Simulation summary

In experiments on unstrained PuRu (Pm-3m), the volume is 19.03 Å³/atom (diffraction). With r²SCAN, we obtain for PuRu (Pm-3m) (+0.8% uniaxial strain parallel to [110]) (remark: doubtful) an average volume per atom of 19.6 A^3/atom. As measured, Au5Mn2 (C2/m) has a volume of 16.67 Å³/atom (diffraction). Calculations on Au5Mn2 (C2/m) (ferromagnetic order) with r²SCAN yield an average volume per atom of 16.9 A^3/atom. In experiments on TeZn (F-43m), the volume is 28.22 Å³/atom (diffraction). With bond-order (force field), we obtain for zinc-blende TeZn an average volume per atom of 27.4 A^3/atom. Calculations on GeS2Sc2Te2 (Imm2) (+1.5% uniaxial strain parallel to [010]) with r²SCAN+rVV10 yield an average volume per atom of 25.1 A^3/atom. Calculations on CaCdO7V2 (C2) with r²SCAN+D3(BJ)-ATM yield an average volume per atom of 14.2 A^3/atom. Calculations on Ga2AlSbSe3 (Cm) with HSE06 yield an average volume per atom of 27.3 A^3/atom. With SevenNet-l3i5 (machine-learned potential), we obtain for KLa5S8 (I-4) an average volume per atom of 24.4 A^3/atom. With MACE-MPA-0 (machine-learned potential), we obtain for Zr6CuGa2 (P-62m) an average volume per atom of 19.9 A^3/atom. With r²SCAN, we obtain for Al2In2P5Sb (I-4m2) an average volume per atom of 24.6 A^3/atom. Calculations on BaCdLaSrTe4 (Imma) (100% unlike-species pairs, Imma ordering) with PBEsol yield an average volume per atom of 34.2 A^3/atom. Experiment gives C8H18N2O4 (C2/m) at ambient pressure a volume of 8.38 Å³/atom (298 K, diffraction). With r²SCAN+D3(BJ), we obtain for C8H18N2O4 (C2/m) (at 2 GPa) an average volume per atom of 7.2 A^3/atom. Calculations on PbS3 (P21/m) (at 1.5 GPa) with rev-vdW-DF2 yield an average volume per atom of 23.7 A^3/atom. Calculations on Cd3Te8Zn5 (R3m) (under 6 GPa) with r²SCAN yield an average volume per atom of 27.9 A^3/atom. Calculations on Cu2O4Y (I41/a) with SevenNet-0 (machine-learned potential) yield an average volume per atom of 11.2 A^3/atom. With rev-vdW-DF2, we obtain for HfSnS4 (C2/m) (+1.5% biaxial strain in the (100) plane) an average volume per atom of 23.1 A^3/atom. With r²SCAN, we obtain for O4PdPtRb2 (P1) an average volume per atom of 21.5 A^3/atom.